Simulation summary

DFT-r2SCAN gives Mn2CoSn (F-43m) (biaxial ε_∥ = +1%, (111) plane) (remark: without LO-TO splitting) a highest zone-center phonon of 247 cm⁻¹. DFT-r2SCAN gives TaNbW4Mo2 (P-4m2) a phonon-limited resistivity at 300 K of 5.5 μΩ cm. SevenNet-0 (machine-learned potential) gives TaTi4Al5 (P4/mmm) a bulk modulus of 128 GPa. DFT-PBEsol gives SrMg2Sb2 (P-3m1) a volume of 29.7 Å³ per atom. Measurements on it find a volume of 29.96 Å³/atom (diffraction). DFT-HSE06 predicts that scheelite CaWO4 (+3% uniaxial deformation along [001]) has a lattice constant a of 5.229 Å, a lattice constant c of 11.74 Å, a density of 5.955 g/cm³, a mean distance to the nearest neighbour of 1.895 Å, a shortest distance from O to its first shell of neighbours of 1.780 Å and a longest distance from O to its first shell of neighbours of 1.780 Å. As measured, unstrained CaWO4 (I41/a) has a density of 6060 kg/m³. As measured, unstrained CaWO4 (scheelite, I41/a) has a = 5.25, c = 11.39 Å. MS-B86bl gives ZrV2N (P4/nmm) a volume of 13.1 Å³ per atom. DFT-r2SCAN predicts that GaAl3N3P (Amm2) (remark: without LO-TO splitting) has a highest zone-center phonon of 604 cm⁻¹. HISS+SOC gives Al2ScZn (F-43m) a density of states within about 0.2 eV of the Fermi level of 0.548 states/eV per atom. DFT-PBEsol predicts that zinc blende BP (F-43m) (biaxial ε_∥ = -1.2%, (111) plane) has a volume of 11.3 Å³ per atom. In the lab, unstrained BP (F-43m) shows a volume of 11.77 Å³/atom (diffraction). DFT-r2SCAN predicts that ZrNiCuSi2 (I-4m2) has a lattice constant a of 3.739 Å, a lattice constant c of 9.914 Å, a density of 6.461 g/cm³ and a mean distance to the nearest neighbour of 2.409 Å. DFT-PBEsol predicts that SrMgZn2Ge2 (P-3m1) has a resistivity times mean free path, ρλ (in the basal plane) of 23.39 10⁻¹⁶ Ω m², a resistivity times mean free path, ρλ (along c) of 48.78 10⁻¹⁶ Ω m², a Poisson's ratio (Hill average) of 0.272, a longitudinal speed of sound in a polycrystal of 4.244 km/s, a transverse speed of sound in a polycrystal of 2.376 km/s and an elastic Debye temperature of 289.3 K. DFT-PBEsol predicts that KBeSb (P6_3/mmc) (remark: without LO-TO splitting) has a highest zone-center phonon of 505 cm⁻¹. optB88-vdW predicts that AuAl (Pm-3m) has a volume of 16.8 Å³ per atom. rVV10 predicts that Ba2Ag2CoO2Se2 (I4/mmm) has a magnetic moment of 0.25 μB per atom. DFT-PBEsol predicts that YSc2S3 (P-3m1) has a formation energy of -2.06 eV per atom. DFT-PBEsol gives Sn2Si2Ge (R3m) a volume of 26.1 Å³ per atom.